Crystal  Symmetry  System  measured  Functional  Remark  Result
Al₃Ti₄  -  (0001) slab, ≈11-Å-thick layer  -  DFT-PBEsol  -  cell length a 7.582 angstrom; average distance from each atom to its closest neighbor 2.713 angstrom; distance between the outermost atomic planes 9.053 angstrom
Na2SnF6  P-31m  Pb substituting for Na, 1 in 6  -  r²SCAN+rVV10  -  ΔE_sub 4.52 eV
VMo2  I4/mmm  (001) surface, 18.4 Å film  -  rev-vdW-DF2  -  near-Fermi-level density of states (DOS, window half-width ≈ 0.2 eV) 1.025 states/eV per atom
epsilon-MoO₃  -  phosphorus at the molybdenum position (PMo), site fraction 1/8  -  DFT (r2SCAN)  -  total spin magnetic moment of the cell 1 μ_B; largest local spin magnetic moment μ_spin 0.611 μ_B
Al₂Ga₆N₅P₃  Cm, #8  silicon at the phosphorus position (SiP) (site 3 of 3), site fraction 1/6  -  PET-MAD-S 1.6 (machine-learned potential)  -  ΔE_sub 2.28 eV
(112̄0) VMnKF₆ surface  P312, #149  10.9 Å thick film  -  r²SCAN+rVV10  -  conduction band minimum below the vacuum level 4.22 eV
(100) GeO₂ surface  Pnma, #62  7.2 Å thick film  -  DFT-PBEsol  -  specific surface energy 1.13 J/m2
InAl₃O₆  C2/m, #12  -  -  DFT (r2SCAN)  -  mh* (harmonic average over directions) 2.214 mₑ
Ta3V2C5  C2/m  (100) surface, 8.9 Å film  -  r²SCAN+SOC  -  near-Fermi-level density of states (DOS, window half-width ≈ 0.2 eV) 0.318 states/eV per atom
BiCaBa₂O₆  R3̄, #148  -  -  r²SCAN+D3(BJ)  -  average volume per atom 16.0 A^3/atom
Ni₃PdRu₂GeSi₂  Amm2, #38  -  -  DFT-PBEsol  -  theoretical energy gap 0.00 eV
NiIn2Te4  I-4  neutral Te-on-In antisite (site 1 of 2), 35-atom cell, from the pure elements  -  DFT-PBEsol  -  E_f 1.17 eV
Ca4Mg  I4/m  (110) surface, 13.6 Å film  -  hybrid DFT (HSE06)  -  vacuum work function 2.84 eV
Pt₂BaP₂  I4/mmm, #139  neutral phosphorus interstitial (Pᵢ), 25-atom supercell, referenced to the pure elements  -  AM05  doubtful: it includes the strain energy of another functional's geometry  E_f 1.11 eV
GaIn₃S₃Se₃  R3, #146  neutral gallium vacancy (VGa), 40-atom supercell, referenced to the pure elements  -  DFT (LDA)  doubtful: it includes the strain energy of another functional's geometry  E_f 3.73 eV
ZrPd14Bi  P4/mmm  neutral N interstitial, 32-atom cell  -  DFT (r2SCAN)  -  near-Fermi-level density of states (DOS, window half-width ≈ 0.4 eV) 0.825 states/eV per atom
Bi₂KRbO₄  C2, #5  -  -  DFT-PBEsol  -  electron effective mass 0.75 mₑ
Be2SnSiP4  I-4  (100) surface, 13.1 Å film  -  r²SCAN+rVV10  -  ionization potential 5.19 eV
(112̄0) BiBaLi surface  P6₃/mmc, #194  12.4 Å thick film  -  hybrid DFT (HSE06)  -  theoretical Eg^dir 0.758 eV
GaMgAs  C2, #5  -  -  MACE-MPA-0 (machine-learned potential)  doubtful  average volume per atom 23.3 A^3/atom
CdK₂Cs₂P₂  R3̄m, #166  -  -  DFT-PBEsol  -  mh* (harmonic average over directions) 1.289 mₑ; arithmetic mean of the Voigt and Reuss shear moduli 6.81 GPa; polycrystalline Young's modulus (Hill) 17.88 GPa; elastic constant C11 25.88 GPa; elastic constant C12 9.29 GPa; elastic constant C13 9.51 GPa
MoWS₂Se₂  P2/m, #10  2D slab, 2-layer  MoWS2Se2 (alloy, P63/mmc): optical gap = 1.74 eV (nanostructure, UV-Vis absorbance)  HISS+SOC  -  theoretical Eg^dir 1.988 eV
GaAs  -  antimony at the gallium position (SbGa), 12.5% Sb doping  -  hybrid DFT (HSE06)  -  theoretical E_gap (HOMO-LUMO) 0.000 eV
Ta₂O₅  Cmmm, #65  molybdenum at the tantalum position (MoTa), 25% Mo doping  -  DFT (r2SCAN)  -  total spin magnetic moment of the cell 1 μ_B